First-principles data

With vdW-DF2, we obtain for Ga2PAs (P3m1, trigonal) ((0001) in-plane biaxial strain of +1%) an atomic volume of 24.9 Å^3/atom. Calculations on AuLa2LiO2Te2 (P-4m2, tetragonal) with DFT (r2SCAN) yield an atomic volume of 21.8 Å^3/atom. With r²SCAN+D3(BJ), we obtain for COTe (R3m, rhombohedral) (remark: doubtful: two programs disagree under rev-vdW-DF2) an atomic volume of 27.0 Å^3/atom. Calculations on AlPO4 (I-4, tetragonal) with DFT (LDA) yield an atomic volume of 15.1 Å^3/atom. Experimentally, it has a volume of 12.94 Å³/atom (diffraction).